Rb3NiO2 (P41212): calculated and measured properties

Lattice constant c. Calculations give 14.5 Å with r2SCAN meta-GGA. In the lab it is 14.742 Å (303 K, powder X-ray diffraction).

Lattice constant a. Calculations give 6.279 Å with r2SCAN meta-GGA. In the lab it is 6.264 Å (303 K, powder X-ray diffraction).